First-principles data

Task: estimate the GGA-PBE result for c-BP.
Answer: isotropic shear modulus 162 GPa, isotropic Young's modulus 364 GPa, isotropic Poisson's ratio 0.125, elastic constant C11 339 GPa, elastic constant C12 73.3 GPa and elastic constant C13 73.3 GPa
As measured, it has a shear modulus of 157 GPa (polycrystal, derived from nanoindentation modulus and X-ray bulk modulus), a Young's modulus of 362 GPa (polycrystal, nanoindentation), a Poisson's ratio of 0.19, a C11 of 315 GPa (zincblende) and a C12 of 100 GPa (zincblende, 298 K, Brillouin scattering).

Task: estimate the r2SCAN0 result for Heusler Co$_2$MnSi (Fm$\bar{3}$m).
Answer: lattice constant a 5.757 Å
As measured, it has a = 5.654 Å (L21, 298 K).

Task: estimate the optB88-vdW result for γ′-Fe$_4$N (Pm$\bar{3}$m).
Answer: magnetic moment 1.96 μB per atom
In the lab, it shows a saturation moment per atom of 1.8 μB.

Task: estimate the optB86b-vdW result for inverse spinel NiFe2O4 (Imma).
Answer: magnetic moment 0.28 μB per atom
Experiment gives NiFe2O4 (inverse spinel, Fd-3m) a saturation moment per atom of 0.329 μB (extrapolated to 0 K).

Q: What does r²SCAN give for tetragonal FeSe?
A: The cohesive energy is 4.01 eV per atom.
In experiments on it, the cohesive energy is 707 kJ/mol (heats of formation).

Q: What does rVV10 give for W?
A: The elastic constant C33 is 508 GPa, the elastic constant C44 is 148 GPa and the elastic constant C66 is 148 GPa.
In the lab, W (Im-3m) shows a C44 of 160.72 GPa (bcc, single crystal, 300 K).

Q: What does revPBE+D3 give for 1T-SnSe$_2$ (P$\bar{3}$m1)?
A: The volume is 24.7 Å³ per atom.
As measured, it has a volume of 25.73 Å³/atom (diffraction).

Task: estimate the optB86b-vdW result for Eu$_2$O$_2$(SO$_4$) (C2/c).
Answer: magnetic moment 1.33 μB per atom

Q: What does PBE+U give for the sodium tungsten oxide Na$_2$W$_2$O$_7$ (Cmce)?
A: The volume is 15.2 Å³ per atom.
Experiment gives Na2W2O7 (Cmce) a volume of 14.36 Å³/atom (diffraction).

Q: What does r²SCAN give for TaFe2 (P63/mmc)?
A: The lattice constant a is 4.863 Å and the lattice constant c is 7.907 Å.
Experimentally, it has a = 4.816, c = 7.868 Å (C14).

Task: estimate the r2SCAN+rVV10 result for Eu (Im$\bar{3}$m).
Answer: bulk modulus 16 GPa
Experimentally, Eu (bcc, Im-3m) has a bulk modulus of 8.3 GPa (300 K).

Task: estimate the LDA result for tetragonal PbTiO$_3$.
Answer: computed band gap 1.56 eV

Task: estimate the r²SCAN result for MgIn2S4 (Imma).
Answer: isotropic shear modulus 29.2 GPa, isotropic Young's modulus 77.4 GPa and isotropic Poisson's ratio 0.327

Q: What does revTPSS give for ScSI (Pmmn)?
A: The formation energy is -1.73 eV per atom.

Task: estimate the B3LYP result for Na$_2$MnGe$_2$Se$_6$ (I4/mcm).
Answer: lattice constant a 8.241 Å and lattice constant c 19.553 Å
Experiment gives it a = 7.772, c = 19.077 Å (153 K, diffraction).

Task: estimate the r2SCAN+D4 result for Na2Ti2Sb2O (I4/mmm).
Answer: volume 20.3 Å³ per atom
When it is measured, the volume is 20.40 Å³/atom (diffraction).

Task: estimate the HSE06+D3 result for the niobium germanide Nb$_5$Ge$_3$ (I4/mcm).
Answer: lattice constant a 10.018 Å and lattice constant c 5.026 Å
When it is measured, a = 10.146, c = 5.136 Å (W5Si3 type).

Q: What does PBE0 give for the yttrium nickel germanide YNiGe$_3$ (Cmmm)?
A: The Debye temperature is 413 K.
In the lab, YNiGe3 (Cmmm) shows a Debye temperature of 236 K (from the heat capacity, on a single crystal).

Task: estimate the r²SCAN result for the strontium indium arsenide SrIn$_2$As$_2$ (P6$_3$/mmc).
Answer: isotropic shear modulus 32.8 GPa, isotropic Young's modulus 80.9 GPa, isotropic Poisson's ratio 0.232, elastic constant C11 96.1 GPa, elastic constant C12 27.1 GPa and elastic constant C13 27.9 GPa

Q: What does BLYP give for the niobium aluminum carbide Nb$_4$AlC$_3$ (P6$_3$/mmc)?
A: The lattice constant a is 3.192 Å and the lattice constant c is 24.470 Å.
In the lab, it shows a = 3.12, c = 24.12 Å (MAX phase).

Q: What does r²SCAN give for L12 LuPt3 (Pm-3m)?
A: The formation energy is -1.11 eV per atom.

Q: What does RPBE give for NbFeSb (F-43m)?
A: The volume is 17.9 Å³ per atom.

Q: What does PBE0 give for pyrochlore Y$_2$Ti$_2$O$_7$ (Fd$\bar{3}$m) (remark: the highest of several)?
A: The LO phonon at Γ is 749 cm⁻¹.

Task: estimate the r2SCAN+rVV10 result for C14 NbMn$_2$.
Answer: lattice constant a 5.002 Å and lattice constant c 8.013 Å
As measured, it has a = 4.87, c = 7.97 Å (C14).

Task: estimate the HSE06+D3 result for sulvanite (Cu$_3$VS$_4$) (remark: the highest of several).
Answer: LO phonon at Γ 478 cm⁻¹

Task: estimate the BLYP result for rutile TiO2 (P42/mnm).
Answer: volume 10.9 Å³ per atom
When it is measured, the volume is 10.39 Å³/atom (diffraction).

Q: What does B3LYP give for the zirconium selenide ZrSe$_3$ (P2$_1$/m) (remark: it relaxed far from the starting structure)?
A: The computed band gap is 1.88 eV.
In the lab, it shows an optical gap of 1.25 eV (ZrSe3 type).

Task: estimate the BLYP result for BaMn2P2 (I4/mmm).
Answer: spin moment of Mn 3.07 μB
In experiments on it, the ordered moment is 4.2 μB (ThCr2Si2-type tetragonal, powder, for Mn, neutron diffraction).

Task: estimate the BLYP result for ilmenite MgTiO$_3$ (remark: the highest of several in any direction).
Answer: LO phonon at Γ 767 cm⁻¹

Task: estimate the GGA-PBE result for cubic SrF$_2$.
Answer: isotropic shear modulus 31.7 GPa, isotropic Young's modulus 81.8 GPa, isotropic Poisson's ratio 0.289, elastic constant C11 116 GPa, elastic constant C12 39.1 GPa and elastic constant C13 39.1 GPa
In experiments on SrF2 (Fm-3m), the shear modulus is 34.5 GPa, the Young's modulus is 90 GPa (cubic, 293 K, polycrystal average from single-crystal data), the Poisson's ratio is 0.29, the C11 is 128.2 GPa (fluorite, single crystal, 77 K, ultrasonic) and the C12 is 45 GPa (cubic, single crystal, 298 K).

Task: estimate the vdW-DF2 result for zinc-blende GaN (F$\bar{4}$3m) (remark: without LO-TO splitting).
Answer: highest zone-center phonon 485 cm⁻¹
Experimentally, it has a highest zone-centre phonon of 552 cm⁻¹.

Q: What does optB86b-vdW give for chalcopyrite AgInSe2 (I-42d)?
A: The volume is 28.1 Å³ per atom.
Experimentally, it has a volume of 27.00 Å³/atom (diffraction).